{"formula": "TiMo3", "sg": "Immm", "xc": "r²SCAN+rVV10", "volume per atom [A^3/atom]": 15.5}
{"formula": "MgCdO2", "sg": "R-3m", "case": "+2.4% biaxial strain in the (0001) plane", "xc": "DFT-r2SCAN", "volume per atom [A^3/atom]": 11.6}
{"formula": "Ba2NiSbO6", "sg": "Fm-3m", "xc": "TPSS", "volume per atom [A^3/atom]": 13.0}
{"formula": "Ba5In", "sg": "P4/mmm", "case": "+1.2% biaxial strain in the (100) plane", "xc": "DFT-PBEsol", "volume per atom [A^3/atom]": 52.1}
{"formula": "tetragonal gallium orthovanadate", "sg": "I-4", "case": "4 GPa", "xc": "DFT-HSE06", "volume per atom [A^3/atom]": 15.1}
{"formula": "monoclinic K2O5S2", "sg": "P2_1/m", "case": "ε_biax = -0.75% in the (001) plane", "measured": "unstrained K2O5S2 (P21/m): volume 17.50 Å³/atom (diffraction)", "xc": "DFT-PBEsol", "volume per atom [A^3/atom]": 17.6}
{"formula": "trigonal ordered Mg0.25Hg0.75S", "sg": "P3m1", "xc": "vdW-DF-cx", "volume per atom [A^3/atom]": 25.4}
{"formula": "In2TeS", "sg": "Pmn21", "case": "+2% uniaxial strain along [001]", "xc": "PET-OMat-S (machine-learned potential)", "volume per atom [A^3/atom]": 30.8}
{"formula": "Ga4B2N4AsP", "sg": "Cm", "xc": "PET-OMat-S (machine-learned potential)", "volume per atom [A^3/atom]": 12.2}
{"formula": "delafossite AgAlO2", "sg": "R-3m", "measured": "AgAlO2 (P63/mmc): volume 11.09 Å³/atom (diffraction)", "xc": "PET-OMat-S+D3(BJ) (machine-learned potential)", "volume per atom [A^3/atom]": 11.1}
{"formula": "orthorhombic Bi3CuGe2", "sg": "Imm2", "xc": "DFT-PBEsol", "volume per atom [A^3/atom]": 30.4}
{"formula": "C54 Al2Ru", "case": "+1.5% [010] uniaxial strain", "xc": "MACE-MPA-0 (machine-learned potential)", "volume per atom [A^3/atom]": 14.0}